Simulation summary

When half-Heusler titanium nickel stannide is calculated with LAK, the volume per atom is 18.0 Å³ per atom. Experimentally, it has a volume of 17.47 Å³/atom (diffraction).
When caesium silver antimony chloride double perovskite is calculated with PBE, the volume per atom is 31.9 Å³ per atom. Experiment gives it a volume of 30.32 Å³/atom (213 K, diffraction).
We ran LDA on orthorhombic BaZn2As2 and found that its volume per atom is 21.6 Å³ per atom. Measurements on BaZn2As2 (Pnma) find a volume of 23.19 Å³/atom (diffraction).
When orthorhombic cesium magnesium tin selenide Cs2MgSn3Se8 (space group P212121) is calculated with r²SCAN+D3, the volume per atom is 33.5 Å³ per atom. In experiments on it, the volume is 33.29 Å³/atom (293 K, diffraction).
When tetragonal Ti2Ag intermetallic (space group I4/mmm) is calculated with r²SCAN, the volume per atom is 17.2 Å³ per atom.
When linnaeite (cobalt(II,III) sulfide) is calculated with vdW-DF3-opt2, the volume per atom is 14.1 Å³ per atom. In experiments on it, the volume is 14.84 Å³/atom (diffraction).
We ran HSE06+D3 on monoclinic BiCdO2Cl (space group P21/m) and found that its volume per atom is 18.2 Å³ per atom. Measurements on it find a volume of 18.65 Å³/atom (293 K, diffraction).
We ran SCAN on orthorhombic Ba2InSbSe5 (space group Cmc21) and found that its volume per atom is 30.5 Å³ per atom. As measured, it has a volume of 29.56 Å³/atom (153 K, diffraction).
When C14 Laves phase HfMn2 is calculated with PET-OMATPES (a learned potential that was trained on r²SCAN), at its own relaxed structure and not DFT's, the volume per atom is 14.2 Å³ per atom. Measurements on it find a volume of 14.79 Å³/atom (diffraction).
We ran HSEsol on La4Ni3O10 (space group Cmce) and found that its volume per atom is 11.8 Å³ per atom. Measurements on it find a volume of 12.16 Å³/atom (diffraction).
We ran r²SCAN on CaZn2 (space group Imma) and found that its volume per atom is 20.6 Å³ per atom.
We ran PBE on orthorhombic BiCu3O2(SeO3)2Cl (space group Pmmn) and found that its volume per atom is 15.6 Å³ per atom. In experiments on it, the volume is 14.73 Å³/atom (diffraction).
When orthorhombic Ag5SbS4 (space group Cmc21) is calculated with vdW-DF-cx, the volume per atom is 20.0 Å³ per atom. As measured, it has a volume of 20.87 Å³/atom (diffraction).
When CeOs4P12 (space group Im-3) is calculated with r²SCANh, the volume per atom is 15.4 Å³ per atom.
When monoclinic cadmium metasilicate is calculated with RPBE, the volume per atom is 13.8 Å³ per atom. As measured, it has a volume of 12.62 Å³/atom (293 K, diffraction).
When β-lithium aluminide (space group Fd-3m) is calculated with optB88-vdW, the volume per atom is 16.0 Å³ per atom.
We ran vdW-DF-cx on gamma′-trinickel aluminide (space group Pm-3m) and found that its volume per atom is 11.0 Å³ per atom.
We ran PBEsol on monoclinic caesium dihydrogen phosphate (space group P21/m) and found that its volume per atom is 14.5 Å³ per atom. In the lab, it shows a volume of 14.67 Å³/atom (diffraction).
When tetragonal Pb4Ga4GeS12 (space group P-421c) is calculated with r²SCAN+D4, the volume per atom is 23.9 Å³ per atom. As measured, it has a volume of 23.43 Å³/atom (293 K, diffraction).
We ran SCAN on monoclinic NaSmP2S6 (space group P21/c) and found that its volume per atom is 22.0 Å³ per atom. Experiment gives NaSmP2S6 (P21/c) a volume of 21.80 Å³/atom (diffraction).
When sigma-Ta2Al is calculated with optB88-vdW, the volume per atom is 17.1 Å³ per atom.
We ran revPBE on cubic YbAl2 (ytterbium dialuminide) (space group Fd-3m) and found that its volume per atom is 20.9 Å³ per atom.
We ran r²SCAN+D3 on hexagonal Y5Pb3 intermetallic (space group P63/mcm) and found that its volume per atom is 28.9 Å³ per atom.
When 2H-MoSe2 (space group P63/mmc) is calculated with BLYP (remark: it relaxed far from the starting structure), the volume per atom is 40.1 Å³ per atom.
When orthorhombic Ta2NiS5 (tantalum nickel sulfide) (space group Cmcm) is calculated with r²SCAN+D3, the volume per atom is 19.6 Å³ per atom.
We ran r²SCAN+rVV10 on thenardite-type silver(I) sulfate and found that its volume per atom is 13.4 Å³ per atom. When it is measured, the volume is 13.40 Å³/atom (diffraction).
When antifluorite dimagnesium germanide (space group Fm-3m) is calculated with LAK, the volume per atom is 21.7 Å³ per atom.
When CdI2-type MgI2 (space group P-3m1) is calculated with optB86b-vdW, the volume per atom is 34.2 Å³ per atom. Experimentally, it has a volume of 34.18 Å³/atom (150 K, diffraction).
When spinel manganous ferrite (space group Fd-3m) is calculated with LAK, the volume per atom is 11.2 Å³ per atom. Experiment gives it a volume of 10.96 Å³/atom (diffraction).
When rhombohedral CdCl2 (cadmium dichloride) (space group R-3m) is calculated with PBE, the volume per atom is 29.6 Å³ per atom. In experiments on it, the volume is 24.94 Å³/atom (diffraction).
When rhombohedral strontium chromium oxide Sr3Cr2O8 (space group R-3m) is calculated with HSE06+D3, the volume per atom is 13.4 Å³ per atom. When it is measured, the volume is 13.89 Å³/atom (diffraction).
When orthorhombic OsB2 (space group Pmmn) is calculated with PBE, the volume per atom is 9.2 Å³ per atom. In experiments on it, the volume is 9.14 Å³/atom (diffraction).